Within PBE, rock salt ZrN [Fm-3m, #225] is found to have a B<sub>0</sub> of 250 GPa. As measured, ZrN (Fm-3m) has a bulk modulus of 248 GPa.
L12 NbZn<sub>3</sub> was studied in PBE, where its B<sub>0</sub> equals 127 GPa.
Within PBEsol, hexagonal Mo<sub>2</sub>AsP [P-6m2, #187] is found to have a B<sub>0</sub> of 219 GPa.
rhombohedral ScAlN<sub>2</sub> [R-3m, #166] was studied in PET-MAD-S 1.6 (machine-learned potential), where its B<sub>0</sub> equals 219 GPa.
B2 ScCu [Pm-3m, #221] was studied in PBEsol, where its B<sub>0</sub> equals 97 GPa.
Within PET-OMat-S (machine-learned potential), In3Ga2PAs4 [R3m] is found to have a B<sub>0</sub> of 53 GPa.
trigonal ScAlGaN<sub>3</sub> [P3m1, #156] was studied in PET-OMAD-S (machine-learned potential), where its B<sub>0</sub> equals 225 GPa.
Within PBEsol, monoclinic InAl<sub>2</sub>AsSb<sub>2</sub> [Cm, #8] is found to have a B<sub>0</sub> of 54 GPa.
Within MACE-MPA-0 (machine-learned potential), tetragonal BaTiO<sub>2</sub>S [P4/mmm, #123] is found to have a B<sub>0</sub> of 112 GPa.
Within MACE-MPA-0 (machine-learned potential), rhombohedral ZrSi<sub>5</sub>N<sub>8</sub> [R-3m, #166] is found to have a B<sub>0</sub> of 251 GPa.
tetragonal Ag<sub>6</sub>O<sub>2</sub>ClI [P4/mmm, #123] was studied in MACE-MPA-0 (machine-learned potential), where its B<sub>0</sub> equals 63 GPa.
rhombohedral LiYF<sub>4</sub> [R-3m, #166] was studied in PBE, where its B<sub>0</sub> equals 50 GPa. As measured, LiYF4 (I41/a) has a bulk modulus of 81 GPa (Voigt average of ultrasonic elastic constants).